DFT results

- α-cristobalite SiO2: rigid-ion Morse (force field) volume 13.3 Å³/atom; vs experimental value: volume = 14.40 Å³/atom (338 K, diffraction)